Within PBEsol, Mn₄CaO₈ (R3̄m, rhombohedral) (biaxially strained by -0.5% in the (0001) plane) is found to have a net magnetization of 0.77 Bohr magnetons per atom.

GeSb₂Se₂Te₂ (R3m, rhombohedral) (uniaxial strain ε = +1% along [112̄0]) was studied in rev-vdW-DF2 (remark: doubtful: the gap is so narrow that the bands may be crossed or inverted), where its computed E_gap equals 0.08 eV.

A free-standing 2D crystal of W₂NbS₅Se (+3% uniaxial strain along the shortest lattice vector, other dimensions fixed) was studied in GFN1-xTB (tight binding), where its computed E_gap equals 0.00 eV.

Al₂CoIr (P4/mmm, tetragonal) (uniaxial strain ε = +2.4% along [100]) was studied in PBEsol, where its cell volume per atom equals 12.5 Å³/atom.

Within r²SCAN, Sc₂BiAlO₆ (R32, rhombohedral) is found to have an average electron effective mass of 0.95 m₀.

Within PET-OMAD-S (machine-learned potential), PbBe₂LiGe (P4/nmm, tetragonal) is found to have a cell volume per atom of 16.6 Å³/atom.

Within HSE06, PbV₂O₆ (lead(II) metavanadate) (C2/m, monoclinic) (biaxially strained by +1.5% in the (001) plane) is found to have a computed E_gap of 3.34 eV. Measurements on unstrained PbV2O6 (Pnma) find a band gap of 2.6 eV.

LaFe5 (P6/mmm) was studied in r²SCAN, where its net magnetization equals 2.03 Bohr magnetons per atom.